{"compound": "cubic Ra2Sn", "space_group": "Fm-3m", "system": "(111)-oriented surface, 14.7 Å film", "method": "DFT-r2SCAN", "surface energy [J/m2]": 0.30}
{"compound": "orthorhombic Sc3Ga3Al2N8", "space_group": "Cmm2", "method": "DFT-HSE06", "calculated largest energy gap near the Fermi level [eV]": 3.692, "calculated energy of the lowest unoccupied state relative to the highest occupied state [eV]": 3.692}
{"compound": "orthorhombic RhAsTe", "space_group": "Pca21", "system": "(010)-oriented surface, 12.3 Å film", "method": "DFT-PBEsol", "surface energy [J/m2]": 0.89}
{"compound": "cubic CdO (cadmium monoxide)", "space_group": "Pm-3n", "system": "(111)-oriented surface, 7.2 Å film", "method": "r2SCAN+rVV10", "E_vac − E_CBM [eV]": 4.69}
{"compound": "rhombohedral Mn2ZnC", "space_group": "R-3m", "method": "DFT-HSE06", "total magnetic moment per atom [μ_B/atom]": 1.34}
{"compound": "monoclinic Ti4CoIr3Ge4", "space_group": "Pm", "method": "PET-OMat-S (machine-learned potential)", "compression modulus [GPa]": 179}
{"compound": "CsKS", "space_group": "P4/nmm", "system": "neutral Cs vacancy, 24-atom cell", "method": "r2SCAN+D3(BJ)-ATM", "calculated largest energy gap near the Fermi level [eV]": 3.011, "calculated energy of the lowest unoccupied state relative to the highest occupied state [eV]": 0.000}
{"compound": "cubic ThS2 (thorium disulphide)", "space_group": "Fm-3m", "method": "DFT-PBEsol", "volume per atom [Å3/atom]": 23.9, "experiment": "ThS2 (Pnma): volume 22.25 Å³/atom (diffraction)"}
{"compound": "tetragonal Ti5ZnSb2", "space_group": "I4/mcm", "method": "DFT-PBEsol", "formation energy [eV atom⁻¹]": -0.50}
{"compound": "MoCo3", "space_group": "Pmmn", "system": "(100) surface, 8.0 Å film", "method": "PBEsol+DMFT", "maximum PM-phase persistent d-shell moment [Bohr magnetons]": 0.607, "largest instantaneous d-electron local moment [Bohr magnetons]": 1.837, "mass enhancement m*/m": 1.820}
{"compound": "monoclinic SrGeN2", "space_group": "P21/c", "method": "DFT (LDA)", "remark": "doubtful", "hole effective mass (harmonic mean over directions) [m_0]": 1.907}
{"compound": "hexagonal YScCS", "space_group": "P63mc", "system": "(11-20)-oriented surface, 8.9 Å film", "method": "DFT-PBEsol", "remark": "doubtful: the gap is so narrow that the bands may be crossed or inverted", "calculated minimum vertical band gap [eV]": 0.217}
{"compound": "TiAu4", "space_group": "I4/m", "method": "DFT-PBEsol", "electronic density of states near the Fermi level (within about 0.2 eV) [states/eV per atom]": 0.692}
{"compound": "gamma-tellurium(IV) oxide", "system": "H on the O site (H_O) (next to 1 Te), 1 in 16", "method": "DSH", "calculated largest energy gap near the Fermi level [eV]": 1.922, "calculated energy of the lowest unoccupied state relative to the highest occupied state [eV]": 1.898, "net spin magnetization integrated over the cell [Bohr magnetons]": 1, "max. atomic spin moment ms [Bohr magnetons]": 0.409, "experiment": "undoped TeO2 (amorphous): optical gap 3.79 eV (bulk glass)"}
{"compound": "FePd2Ni5", "space_group": "I4/mmm", "system": "neutral Ni vacancy (next to 4 Fe and 8 Ni), 32-atom cell", "method": "optPBE-vdW", "electronic density of states near the Fermi level (within about 0.4 eV) [states/eV per atom]": 1.149, "spin polarization near the Fermi level [%]": -44.93, "net spin magnetization integrated over the cell [Bohr magnetons]": 24.66, "max. atomic spin moment ms [Bohr magnetons]": 2.853}
{"compound": "cubic MgMnAu2", "space_group": "Fm-3m", "system": "(110)-oriented surface, 6.8 Å film", "method": "DFT-r2SCAN", "surface energy [J/m2]": 1.01}
{"compound": "rhombohedral Ti6VMoC4", "space_group": "R3m", "method": "DFT-r2SCAN", "electronic density of states near the Fermi level (within about 0.4 eV) [states/eV per atom]": 0.708}
{"compound": "cubic MgScCuZn", "space_group": "F-43m", "system": "neutral Zn on the Cu site (Zn_Cu), 32-atom cell, from the pure elements", "method": "DFT-r2SCAN", "defect formation energy [eV]": -0.26}
{"compound": "monoclinic LaYFe2CGe2", "space_group": "Cm", "system": "(010)-oriented surface, 6.0 Å film", "method": "DFT-HSE06", "remark": "doubtful", "E_vac − EF [eV]": 3.68}
{"compound": "rhombohedral Cs4RbCuSb2", "space_group": "R-3m", "system": "(10-10)-oriented surface, 9.1 Å film", "method": "DFT-HSE06", "E_vac − E_CBM [eV]": 1.34}
{"compound": "NiPt", "space_group": "P3m1", "system": "(11-20) surface, 5.3 Å film", "method": "DFT-HSE06", "calculated energy band gap [eV]": 0.00, "experiment": "bulk Pt0.5Ni0.5 (alloy, disordered fcc, Fm-3m): band gap 0 eV (a metal, no gap)"}
{"compound": "tetragonal BaAu2GaSi", "space_group": "P4/nmm", "system": "(100)-oriented surface, 6.8 Å film", "method": "DFT-r2SCAN", "E_vac − EF [eV]": 3.43}
{"compound": "tetragonal LaZn3Si", "space_group": "I4mm", "system": "(100)-oriented surface, 6.2 Å film", "method": "BEEF-vdW", "electronic density of states near the Fermi level (within about 0.2 eV) [states/eV per atom]": 0.522}
{"compound": "tetragonal CaZn3Ga", "space_group": "I4mm", "system": "Hg on the Ga site (Hg_Ga), 1 in 5", "method": "DFT-HSE06", "electronic density of states near the Fermi level (within about 0.4 eV) [states/eV per atom]": 0.353}
{"compound": "tetragonal Ti4CuAl", "space_group": "P4/mmm", "system": "neutral Al on the Cu site (Al_Cu), 24-atom cell", "method": "DFT (LDA)", "electronic density of states near the Fermi level (within about 0.4 eV) [states/eV per atom]": 0.974}
{"compound": "orthorhombic In4GaP3Sb2", "space_group": "F222", "system": "Se on the Sb site (Se_Sb), 1 in 6", "method": "PET-OMat-S (machine-learned potential)", "substitution energy [eV]": -0.93}
{"compound": "tetragonal Pt7ZnSi2", "space_group": "I4/mmm", "method": "MACE-MPA-0 (machine-learned potential)", "volume per atom [Å3/atom]": 15.5}
{"compound": "monoclinic TiSnS4", "space_group": "P21/c", "system": "(001)-oriented surface, 9.1 Å film", "method": "r2SCAN+SOC", "ionization potential (IP) [eV]": 5.50}
{"compound": "cubic CoV", "space_group": "Pm-3m", "system": "(110)-oriented surface, 8.1 Å film", "method": "optB88-vdW", "electronic density of states near the Fermi level (within about 0.2 eV) [states/eV per atom]": 1.216, "spin polarization near the Fermi level [%]": 36.53, "max. atomic spin moment ms [Bohr magnetons]": 1.113}
{"compound": "tetragonal Pd7AlGe2", "space_group": "I4/mmm", "system": "Ga on the Ge site (Ga_Ge), 1 in 6", "method": "DFT-PBEsol", "electronic density of states near the Fermi level (within about 0.4 eV) [states/eV per atom]": 0.283}
{"compound": "monoclinic Sc6PAs5", "space_group": "C2/m", "method": "r2SCAN+SOC", "electronic density of states near the Fermi level (within about 0.4 eV) [states/eV per atom]": 0.115}
{"compound": "orthorhombic SrSnO3 (strontium tin oxide)", "space_group": "Imma", "system": "Ti on the Sr site (Ti_Sr), 1 in 8", "method": "optB88-vdW", "remark": "doubtful: it includes the strain energy of another functional's geometry", "substitution energy [eV]": 2.21}